First-principles data

With BLYP, we obtain for γ-titanium aluminide a stiffness matrix element C33 of 158 GPa, a stiffness matrix element C44 of 92.7 GPa and a stiffness matrix element C66 of 38.9 GPa.
With SCAN, we obtain for defect stannite HgIn2Te4 a stiffness matrix element C33 of 38.8 GPa, a stiffness matrix element C44 of 18.8 GPa and a stiffness matrix element C66 of 24.5 GPa. As measured, HgIn2Te4 (I-42m) has a C33 of 44.7 GPa (defect stannite, single crystal, 77 K, ultrasonic), a C44 of 21.4 GPa (defect stannite, single crystal, ultrasonic pulse superposition) and a C66 of 24.1 GPa (defect stannite, single crystal, 77 K, ultrasonic).
Calculations on PbFCl-type barium chloride fluoride with vdW-DF2 yield a stiffness matrix element C33 of 61.6 GPa, a stiffness matrix element C44 of 18.7 GPa and a stiffness matrix element C66 of 22.5 GPa. When BaClF (P4/nmm) is measured, the C33 is 65.6 GPa (sound velocities), the C44 is 20.4 GPa (sound velocities) and the C66 is 23.8 GPa (sound velocities).
Calculations on half-Heusler zirconium nickel tin with B3LYP yield a stiffness matrix element C33 of 229 GPa, a stiffness matrix element C44 of 69.6 GPa and a stiffness matrix element C66 of 69.6 GPa.